Simulation summary

In the lab, MgPt (P213) shows a formation enthalpy of -157 kJ/mol (give or take 0.022, at 298 K, by solution calorimetry). r²SCAN gives MgPt (P2_13) a ΔH_f of -0.8 eV/atom.